Computed values

Q: What does MACE-MPA-0 (machine-learned potential) give for Fe₆PtCo in #123 ((110) biaxial strain, ε = +3%)?
A: The volume is 13 Å³/atom.

Task: estimate the SevenNet-0 (machine-learned potential) result for Ti₄TeO₃ in #187.
Answer: lowest optical phonon at the zone centre (negative if imaginary) 55.44 cm⁻¹

Q: What does rev-vdW-DF2 give for BP in #194?
A: The formation energy is 0.0 eV/atom.
When BP (F-43m) is measured, the formation enthalpy is -115 kJ/mol, or -0.598 eV per atom (give or take 0.024, from β-rhombohedral boron and white phosphorus, at 298 K, by fluorine combustion calorimetry).

Task: estimate the r2SCAN meta-GGA result for W₃Mo₅N₈ in #187 (ε_[0001] = +0.75%, uniaxial).
Answer: volume 10 Å³/atom

Q: What does DFT (PBE) give for GeSn2N4 in I-42d (remark: without LO-TO splitting)?
A: The highest zone-center phonon frequency is 744 cm-1.

Q: What does DFT (PBEsol) give for Ir₇Pt in #65 (+2.4% (010) biaxial strain, out-of-plane dimension fixed)?
A: The density of states within about 0.2 eV of the Fermi level is 1.096 states/eV per atom, the energy relative to the unstrained cell is 40.60 meV/atom and the mean in-plane stress, positive in tension is 17.93 GPa.

Q: What does PBEsol+D3(BJ) give for B1 AgCl ((001) biaxial strain, ε = +1%)?
A: The mean electron effective mass is 0.25 m_e.
Experiment gives unstrained AgCl (Fm-3m) an electron mass of 0.43 m_e (polaron mass, cyclotron resonance).

Q: What does r2SCAN meta-GGA give for SnSiO₄ in #166 (P = 2 GPa)?
A: The theoretical smallest direct gap is 3.719 eV.

Q: What does DFT-LDA give for La2O3 in P-3m1?
A: The volume is 16 Å³/atom.
In the lab, La2O3 (Ia-3) shows a volume of 18.62 Å³/atom (diffraction).

Q: What does r2SCAN meta-GGA give for Ta₃Mo₃N₄ in #99 (ε_[110] = +0.5%, uniaxial)?
A: The volume is 12 Å³/atom.

Q: What does DFT (PBEsol) give for Pd₂Co₆GeSi₇ in #6 (remark: doubtful: the result may have an error that comes from the set-up or the analysis)?
A: The mean distance from the Co site to its first shell of neighbours is 2.489 Å.

Task: estimate the DFT (PBEsol) result for Pb₂ZrSnO₆ in #38 (lattice parameters set to Pb₂TiSnO₆ values).
Answer: hole mass (harmonic mean over directions) 0.532 m_e

Task: estimate the WC result for CdZn3S4 in P3m1.
Answer: shear modulus (Hill average) 26.29 GPa, Young's modulus (Hill average) 71.33 GPa, elastic constant C11 116.8 GPa, elastic constant C12 65.62 GPa and elastic constant C13 58.53 GPa

Task: estimate the DFT (PBEsol) result for Ta3Hf2C5 in C2/m.
Answer: density of states within about 0.2 eV of the Fermi level 0.269 states/eV per atom

Q: What does DFT (PBEsol) give for V₂Sn₃S₈Se₂ in #156?
A: The net magnetic moment is 0.1 μB/atom.

Q: What does GFN1-xTB (tight binding) give for columbite TiO₂ ([001] axis strained by +1.6%, remaining dimensions unchanged) (remark: doubtful)?
A: The mean electron effective mass is 3.89 m_e.
In experiments on unstrained TiO2 (anatase, I41/amd), the electron mass is 1 m_e (single crystal).

Task: estimate the DFT (PBEsol) result for K₄HBr₃ in #123.
Answer: formation energy -1.4 eV/atom

Q: What does MACE-MPA-0 (machine-learned potential) give for Ba₄MgZr₅O₁₅ in #65 (remark: without LO-TO splitting)?
A: The highest zone-center phonon frequency is 819 cm-1.

Q: What does PBE+D3(BJ) give for NaIn in #221?
A: The volume is 25 Å³/atom.
As measured, NaIn (Fd-3m) has a volume of 24.63 Å³/atom (diffraction).

Q: What does r2SCAN meta-GGA give for SbBP₂ in #156?
A: The lowest optical phonon at the zone centre (negative if imaginary) is 77.34 cm⁻¹.

Task: estimate the r²SCAN+D3(BJ) result for ZnSe in #129 ((001) biaxial strain, ε = +1.5%).
Answer: lowest optical phonon at the zone centre (negative if imaginary) 83.50 cm⁻¹

Q: What does MACE-MPA-0 (machine-learned potential) give for Hf₂NbO₆ in #164?
A: The formation energy is -3.3 eV/atom.

Task: estimate the DFT (PBEsol) result for MnFeNi₆ in #123 ((110) biaxial strain, ε = -2.25%).
Answer: lattice constant a 3.487 Å, lattice constant c 13.71 Å, density 9.228 g/cm³, mean distance to the nearest neighbour 2.417 Å, shortest distance from Mn to its first shell of neighbours 2.417 Å and longest distance from Mn to its first shell of neighbours 2.514 Å

Q: What does DFT (PBEsol) give for Co in #227?
A: The transverse speed of sound in a polycrystal is 3.217 km/s and the elastic Debye temperature is 482.2 K.
Measurements on Co (P63/mmc) find a transverse speed of sound of 3.1 km/s (293 K). Measurements on Co (phase not stated) find a Debye temperature of 385 K (high-temperature value, from lattice heat capacity, experimental phonon density of states).